DFT results

Q: What does PBE+SOC give for Pd?
A: The DOS within ~0.2 eV of E_F is 2.174 states/eV per atom and the average band velocity magnitude at E_F is 2.732 10⁵ m/s.

Task: estimate the HSE06@PBE result for MgO3Zn2 (Cm, monoclinic).
Answer: computed electronic band gap 3.39 eV
Experiment gives MgO3Zn2 (alloy, P63mc) a band gap of 3.99 eV (film, optical transmission).

Task: estimate the DFT-PBEsol result for the (001) surface of ε-FeSi (P213) (8.8 Å film) (remark: doubtful).
Answer: WF 4.65 eV

Q: What does DFT-r2SCAN give for Al5AsN2P2 (11-20) (R3m, rhombohedral) (3.6-Å-thick slab)?
A: The VBM depth below vacuum is 5.65 eV.

Task: estimate the DFT-r2SCAN result for N5Sc4Y (001) (I4/m, tetragonal) (4.6-Å-thick slab).
Answer: CBM depth below vacuum 2.31 eV

Q: What does DFT-r2SCAN give for the (010) surface of Nb2AsP (Pc) (14.3 Å film) (remark: doubtful: it includes the strain energy of another functional's geometry)?
A: The γ_surf is 1.97 J/m².

Q: What does AM05 give for MnP-type NiSi (001) (11.2-Å-thick slab)?
A: The DOS within ~0.2 eV of E_F is 0.385 states/eV per atom.

Task: estimate the DFT-PBEsol result for FLi2MnO2 (010) (Cc, monoclinic) (4.4-Å-thick slab).
Answer: CBM depth below vacuum 3.66 eV